Simulation summary

| compound | space group | case | method | remark | mean electron effective mass [m_e] | experimental value |
|---|---|---|---|---|---|---|
| Mo3WSe8 | P-6m2 | (0001) biaxial strain, ε = -3% | HSE06+D3 | - | 0.43 | - |
| carbon monoxide | Pnma | - | HSE06+D3 | - | 1.43 | - |
| C4H8N2O2Se | P-1 | (010) biaxial strain, ε = +1% | PBEsol+D3(BJ) | doubtful | 3.93 | - |
| calcium fluorotitanate | Fm-3m | under biaxial strain of +2% in the (001) plane, other dimensions fixed | DFT-PBEsol | doubtful: the result may have an error that comes from the set-up or the analysis | 4.60 | - |
| ZnCd2Mg3O6 | P3m1 | - | MGGAC | - | 0.36 | - |
| CdKCl2Br | P4/mmm | - | DFT-PBEsol | - | 0.21 | - |
| Cs2H2Te | C2/c | (010) biaxial strain, ε = -1% | DFT-PBEsol | - | 0.53 | - |
| 6H-carborundum | P6_3mc | +0.75% shear deformation between [1-100] and [11-20] | DFT-r2SCAN | doubtful: the k-points may have missed a band edge, or a crossing of bands | 0.58 | unstrained SiC (6H, P63mc): electron mass 0.69 m_e |
| C26H26S2 | P-1 | pressure: 1 GPa | HSE06+D3(BJ) | doubtful | 2.83 | - |
| barium gallate | Pnma | - | DFT-PBEsol | - | 0.31 | - |
| TaRbP2O8 | C2/m | under uniaxial strain of +1% in the [001] direction | AM05 | doubtful | 1.08 | - |
| C6H3Cl3 | C2/c | pressure: 3 GPa | r2SCAN+D3(BJ) | - | 2.39 | - |
| C16H8N2 | P-1 | pressure: 3 GPa | rVV10 | - | 1.57 | - |
| C6H10F6N2Si | P2/c | pressure: 8 GPa | HSE06+D3 | - | 1.43 | - |
| CsBrCl2 | P63/mmc | +2% biaxial strain in the (0001) plane | TASK | - | 3.33 | - |
| KCsTeSe | P3m1 | +2.4% [11-20] uniaxial strain, lateral dimensions fixed | DFT-PBEsol | - | 0.29 | - |
| Pb4CdS5 | I4 | - | DFT-HSE06 | - | 0.23 | - |
| P2OS2 | C2/m | - | HSE06+D3 | doubtful | 0.45 | - |
| titanium nitride bromide | R-3m | (0001) biaxial strain, ε = +1.5% | r2SCAN+D3(BJ) | - | 1.31 | - |
| C2H9N5S7 | P-1 | - | DFT (LDA) | - | 2.68 | - |
| elemental silicon | C2/m | (010) biaxial strain, ε = +1.2% | rSCAN | doubtful: the k-points may have missed a band edge, or a crossing of bands | 0.30 | unstrained Si (Fd-3m): electron mass 0.26 mₑ (a conductivity mass) |
| ZnBa2B2O6 | R-3m | - | WC | - | 0.46 | - |
| ZrCuLa3S7 | P6_3 | (10-10) biaxial strain, ε = +2.4% | r2SCAN+SOC | - | 1.12 | - |
| PbGe3O8 | C2/m | - | DFT-r2SCAN | - | 0.19 | - |
| GaInS3 | P6_1 | - | DFT-r2SCAN | - | 0.25 | - |
| alpha-krypton(II) fluoride | I4/mmm | pressure: 1 GPa | r2SCAN+D3(BJ) | - | 1.01 | - |
| C13H12N2O2 | P-1 | +2.4% biaxial strain in the (001) plane, other dimensions held | r2SCAN+D3(BJ) | - | 9.17 | - |
| AgAlS2 | P3m1 | +1.5% shear strain between [1-100] and [0001] | TASK | doubtful | 0.27 | - |
| Li12As2BiP | Imm2 | under uniaxial strain of -1.2% in the [010] direction | PBEsol+D3(BJ) | doubtful: the gap is so narrow that the bands may be inverted | 0.28 | - |
| BiBa2Br | R-3m | - | r2SCAN+rVV10 | - | 0.39 | - |
| YSc2In2N5 | R3m | +1% uniaxial strain along [0001] | DFT-r2SCAN | - | 0.41 | - |
| C4H10Se | P1 | (010) biaxial strain, ε = +0.5% | TASK | doubtful | 1.47 | - |